Simulation summary

Sn2Si3Ge3 [Pm], 1 + 1 superlattice by SevenNet-l3i5 (machine-learned potential) → bulk modulus 62 GPa
ordered AlSb<sub>0.5</sub>As<sub>0.5</sub> [P-4m2], periodic 4/4 multilayer by DFT (PBE) → hole effective mass m<sub>h</sub>* harmonically averaged over directions 0.218 m0
SnSSe, sheet, two layers, turned 180°, Se over Se by HSEsol (remark: doubtful) → valence band maximum below the vacuum level 6.91 eV
BN, sheet, two layers, turned 180°, N over a hollow by rev-vdW-DF2 (remark: doubtful) → electron affinity (EA) 1.93 eV
GaInPAs [P-4m2], periodic 2/2 multilayer by r2SCAN meta-GGA → average volume per atom 24.2 A^3/atom
2H delafossite GaCuO<sub>2</sub> by GW (G₀W₀@PBEsol) → theoretical band gap E<sub>g</sub> 1.88 eV [measured: GaCuO2 (Pna21): optical gap 1.47 eV (at an unstated temperature, by diffuse reflectance, on a powder)]
Hf2CN [P-6m2] by DFT (PBE) → density of states N(E) averaged over approximately E<sub>F</sub> ± 0.4 eV 0.237 states/eV per atom
InS, free-standing 2D crystal by DFT-LDA → theoretical direct band gap 1.826 eV